Computed values

## NaInHfF6 (P312), +3% biaxial strain in the (10-10) plane
DFT-PBEsol results
calculated minimum direct energy gap: 4.351 eV

## In2CrO6 (I-42m), on the lattice of In2MoO6
mTASK results
calculated minimum direct energy gap: 2.920 eV

## rhombohedral Cd6S5Se (R3m, rhombohedral), at 1 GPa
hybrid DFT (HSE06) results
calculated minimum direct energy gap: 1.783 eV

## α-GeSe (Pnma), at 2 GPa
HSE12 results
calculated minimum direct energy gap: 1.539 eV
expt.: GeSe (Pnma) at ambient pressure: smallest direct gap = 1.15 eV (single crystal, room-temperature absorption)